First-principles data

When YGe3 (space group Cmcm) is calculated with optB86b-vdW, the electronic density of states near the Fermi level (within about 0.2 eV) is 0.313 states/eV per atom.
We ran r2SCAN+D3(BJ) on Cl$_{3}$H$_{3}$SSe$_{2}$Zr$_{3}$ (space group Cm) and found that its formation energy per atom is -1.5 eV atom⁻¹.
When AgSc$_{2}$Zn (space group Cmcm) is calculated with PBEsol, the bulk modulus K is 86 GPa.
When As$_{3}$Ga$_{2}$In$_{2}$Sb (space group P4mm) is calculated with r2SCAN, the volume per atom is 23 Å³ per atom.
When Ti6W3Ni2Pd (space group Immm) is calculated with EAM (force field), the volume per atom is 16 Å³ per atom.
We ran OFR2 on V4AuGa (space group Cmmm) and found that its electronic density of states near the Fermi level (within about 0.2 eV) is 1.160 states/eV per atom.
When TaAgGa2 (space group P4/mmm) is calculated with r2SCAN (remark: without LO-TO splitting), the top zone-centre optical mode is 208 1/cm.
We ran PBEsol on Zr2Nb (space group Cmcm) and found that its volume per atom is 20 Å³ per atom.
When h-BN (space group P63/mmc) (at 4 GPa) is calculated with LDA, the calculated minimum vertical band gap is 4.224 eV. In the lab, BN (hexagonal layered, P63/mmc) shows a smallest direct gap of 6.36 eV (film, 300 K, photocurrent excitation spectroscopy).
When aluminum orthovanadate (AlVO$_{4}$) (space group Cmcm) is calculated with PBEsol, the lowest ω$_{opt}$(Γ) (< 0 if imaginary) is 179.6 1/cm, the mean electronic dielectric constant ε$_{∞}$ is 4.122 and the long-wavelength refractive index n$_{∞}$ averaged over polarisation directions is 2.030.
We ran PET-MAD-S 1.6+D3(BJ) (machine-learned potential) on ordered Hf$_{0.25}$Zr$_{0.75}$S$_{2}$ (space group Pm) and found that its formation energy per atom is -1.9 eV atom⁻¹.
When FrLi$_{3}$S$_{2}$ (space group P$\bar{3}$m1) (ε$_{biax}$ = +2% in the (10$\bar{1}$0) plane) is calculated with r2SCAN+D4+SOC, the calculated minimum vertical band gap is 3.139 eV.
We ran SCAN on HfNi$_{3}$Zn$_{4}$ (space group I4/mmm) (at the lattice parameters of HfTi$_{3}$Zn$_{4}$) and found that its magnetization M is 0.2 Bohr magnetons per atom.
When AlNi$_{3}$Zn$_{2}$ (space group Cmmm) is calculated with PET-OMat-S (machine-learned potential), the Hill shear modulus is 57.44 GPa, the Hill Young's modulus E$_{H}$ is 153.1 GPa, the Poisson's ratio from the Hill-averaged bulk and shear moduli is 0.333, the aggregate compressional wave velocity V$_{P}$ is 5.456 km/s, the shear sound speed (polycrystalline) is 2.732 km/s and the Debye characteristic temperature from elastic data is 398.5 K.
When AsCdInTe (space group R3m) is calculated with PET-OMat-S (machine-learned potential), the C44 is 13.83 GPa, the Poisson's ratio from the Hill-averaged bulk and shear moduli is 0.315, the aggregate compressional wave velocity V$_{P}$ is 3.381 km/s, the shear sound speed (polycrystalline) is 1.756 km/s and the Debye characteristic temperature from elastic data is 182.6 K.
When CuGdO$_{2}$ (space group P6$_{3}$/mmc) (ε$_{biax}$ = -3% in the (0001) plane) is calculated with PBEsol+SOC, the magnetization M is 1.7 Bohr magnetons per atom.